r2SCAN+D3(BJ) run on C₁₂H₈O₂S (#15), at 1 GPa finished: V/N = 9.6 Å³ per atom; vs experiment: C12H8O2S (C2/c) at ambient pressure: volume 10.61 Å³/atom (173 K, diffraction)
DFT (PBEsol) run on NbIrCuAl (P4/nmm) finished: V/N = 14.2 Å³ per atom